Compound; Space group; System; experimental value; Method; Theoretical lowest direct band-gap energy E_dir [eV]
MgZnSn2O6; R3; -; -; DFT-PBE; 2.170
CdSeO4; Cmcm; -; -; DFT-PBE; 1.936
antifluorite Na2Se; Fm-3m; -; -; GW (G0W0 from PBE); 3.458
HgTe; P3221; -; HgTe (F-43m): band gap = 0.0 eV (300 K); WC; 0.788
K4ZnP2; C222_1; (001) plane strained biaxially by +4.5%, remaining dimensions unchanged; -; HSE06@PBE; 1.518
CuAu-type InGaAs2; -; -; Ga0.5In0.5As (alloy, F-43m): band gap = 0.72 eV (polycrystal, 300 K, direct, n = 5e16 to 2.5e18 cm-3, photoconductivity); HSEsol; 0.279
Zn5S3Se2; R3m; -; -; mBJ; 3.117
InAlN2; P3m1; on the lattice of ScAlN2; Al0.5In0.5N (alloy, wurtzite, P63mc): optical gap = 2.56 eV (film, sputtered on sapphire, degenerate n-type 10^20-10^21 cm-3, Burstein-Moss shifted); optB88-vdW; 0.963
NaLaSn2O6; Fm-3m; at a pressure of 2.5 GPa; -; r2SCAN0; 4.967
Al4PAs3; Pmm2; (001) biaxial strain, ε = +1%; -; GW (G0W0 from PBE); 1.941
HfTiO4; I4_1/amd; -; -; r2SCAN+rVV10; 4.102
wurtzite SiGe; P6_3mc; (0001) biaxial strain, ε = -2.4%; -; GW (G0W0 from PBE); 1.377
Si3GeO8; C2/m; -; -; HSE06@PBE; 5.542
GeSi3C3Sn; C2; (001) biaxial strain, ε = +1.5%; -; PBEsol0; 1.791
ZrSiO4; P321; at the lattice parameters of GeSiO4; -; PBE0@PBE; 7.089
Cu2H2OS; Pm; under uniaxial strain of -2.4% in the [010] direction; -; DFT-HSE06; 1.396
Cd3ZnSe4; P2_1; +1.5% strain along [001], no Poisson relaxation; -; DFT-r2SCAN; 1.191
MgZn3SSe3; Pm; (001) biaxial strain, ε = -1%; -; PBE0@PBE; 3.366
HfZrO4; Cmmm; +1.6% strain along [001], no Poisson relaxation; -; GW (G0W0 from PBE); 5.196
CsCl-type CsF; Pm-3m; -; -; HSE06@PBE; 8.228
ScAlN2; P4/mmm; -1.5% biaxial strain in the (100) plane; -; GW (G0W0 from PBE); 1.577
Cd2In3GaO8; R-3m; (0001) biaxial strain, ε = +0.8%; -; DFT-PBE; 0.927
berlinite AlPO4; P3_221; at a pressure of 10 GPa; -; DFT-PBE; 6.163
Mo2SSe3; P-3m1; -; -; DFT-r2SCAN; 1.544
Ba2SrHf3O9; Amm2; at the lattice parameters of Ba2SrTi3O9; -; DFT-PBE; 3.785
Pb2Zn2Se2TeS; P3m1; -; -; r2SCANh; 1.951
MgO; Pm-3n; -; MgO (Fm-3m): band gap = 7.8 eV; PBE+D3(BJ); 2.830
Sc2Se2Te; -; free-standing 2D crystal; -; RPBE; 1.431
Hf2TiS6; P-3m1; -; -; DFT-HSE06; 1.347
CsCl-type TlI; Pm-3m; -; TlI (Cmcm): band gap = 2.8 eV; GW (G0W0 from PBE); 2.718
Tl2TeCl6; Fm-3m; under uniaxial strain of +1% in the [001] direction; -; GW (G0W0 from PBE); 3.651
Cu2HfWO6; R-3; -; -; DFT-PBE; 0.649